Q: What does PBE+SOC give for AlGa₂ScN₄ [P4̄2m]?
A: The average electron effective mass is 0.27 m0.

Q: What does PBEsol give for ZnMgSe₂ [R3m]?
A: The static relative permittivity is 8.8.

Q: What does PBEsol give for TaWMoP3 [P3m1]?
A: The B_0 is 236 GPa.

Q: What does vdW-DF-C09 give for SrFI [P4/nmm]?
A: The cell volume per atom is 24.9 A^3/atom.

Task: estimate the rSCAN result for CsCl-type LaZn [Pm-3m].
Answer: cell volume per atom 26.3 A^3/atom
In the lab, it shows a volume of 26.37 Å³/atom (diffraction).

Task: estimate the r²SCAN result for Al₂TaZr [P4/mmm].
Answer: theoretical band gap 0.00 eV

Task: estimate the PBEsol result for Cd2ZnS3 [Imm2].
Answer: theoretical band gap 1.23 eV

Q: What does LDA give for Si₂GeSn [P4̄m2] (ε_biax = -2% in the (001) plane)?
A: The strain energy E_s is 7.866 meV atom⁻¹ and the half-trace of the in-plane stress tensor (compression negative) is -2.732 GPa.

Q: What does HSE06 give for Cu4I3Br [P-43m] (remark: doubtful: it includes the strain energy of another functional's geometry)?
A: The formation energy referenced to the F4̄3m phases of CuBr and CuI is 5.279 meV atom⁻¹.

Task: estimate the r²SCAN result for TiTa₂CN₂ [P6̄m2].
Answer: average DOS within approximately ±0.2 eV of the Fermi level 0.689 states/eV per atom, orientationally averaged unscreened plasma frequency 4.433 eV, Drude ħω_p (ab-plane component) 4.869 eV, c-axis Drude plasma frequency 3.398 eV, (ρλ)_avg over directions 8.922 10⁻¹⁶ Ω m² and basal-plane ρλ 7.554 10⁻¹⁶ Ω m²

Q: What does PBE give for Ta₂Si [P3̄m1]?
A: The enthalpy of formation is 0.00 eV/atom.
Experiment gives Ta2Si (I4/mcm) a formation enthalpy of -30 kcal/mol (298 K).

Q: What does PBEsol give for PtNa₂H₄ [I4/mmm] (ε_biax = -1% in the (001) plane)?
A: The isotropic aggregate V_S is 1.720 km s⁻¹ and the Debye temperature from elastic wave velocities is 245.2 K.

Q: What does PBE give for Cu3Au-type ZnPt₃?
A: The cell volume per atom is 15.2 A^3/atom.
In experiments on it, the volume is 14.75 Å³/atom (diffraction).

Q: What does PBEsol give for AlB2-type VB2 [P6/mmm]?
A: The lattice constant a is 2.984 Å, the c lattice constant is 2.986 Å, the theoretical density is 5.233 g/cm³, the average nearest-neighbour interatomic distance is 1.908 Å and the mean nearest-neighbour (NN) distance of vanadium for a coordination number of 12 is 2.280 Å.
In experiments on VB2 (P6/mmm), a = 2.98, c = 3.05 Å (diffraction) and the density is 5.1 g/cm³ (hexagonal, theoretical density).

Task: estimate the PBEsol result for Pt₂Si [I4/mmm] (3 GPa).
Answer: lattice constant a 3.915 Å, c lattice constant 5.912 Å, theoretical density 15.33 g/cm³, average nearest-neighbour interatomic distance 2.453 Å, smallest first-neighbour distance of platinum 2.453 Å and d_max from Pt to its first coordination shell 2.956 Å
Experimentally, Pt2Si (I4/mmm) at ambient pressure has a density of 16.268 g/cm³ (X-ray). Experimentally, Pt2Si (tetragonal, I4/mmm) at ambient pressure has a = 3.933, c = 5.91 Å.

Task: estimate the r²SCAN result for TaTiCN [P3m1].
Answer: room-temperature resistivity 26.8 micro-ohm cm

Q: What does PBE give for HgZn2Se2Te [P3m1]?
A: The enthalpy of formation is -0.47 eV/atom.

Task: estimate the PBEsol+D3 result for InB₃N₄ [P4̄3m] ((001) in-plane biaxial strain of +1.5%, no out-of-plane cell relaxation).
Answer: hole effective mass m_h* harmonically averaged over directions 0.982 m0

Q: What does PET-OMAD-S (machine-learned potential) give for Sc₂ZrB₆ [R3̄m]?
A: The B_0 is 194 GPa.

Q: What does PBEsol give for TlNaO₂ [R3̄m]?
A: The cell volume per atom is 13.5 A^3/atom.

Q: What does PET-OMat-S (machine-learned potential) give for YAlN2 [P3m1]?
A: The wavenumber of the lowest-lying optical phonon at the Brillouin zone centre (negative if imaginary) is 170.8 cm-1.

Q: What does PBE give for AuCu3-type In₃Sc [Pm3̄m] (remark: doubtful)?
A: The average Fermi velocity is 6.103 10⁵ m/s.

Q: What does PBEsol give for rock-salt SrTe [Fm-3m] (+1.2% biaxial strain in the (111) plane)?
A: The theoretical band gap is 1.49 eV.
Experimentally, unstrained SrTe (Fm-3m) has a smallest direct gap of 3.6 eV (optical spectroscopy).

Task: estimate the PET-OMAD-S (machine-learned potential) result for Mg₃NF₃ [Pm3̄m] ((111) in-plane biaxial strain of +2.4%, no out-of-plane cell relaxation).
Answer: wavenumber of the lowest-lying optical phonon at the Brillouin zone centre (negative if imaginary) 184.2 cm-1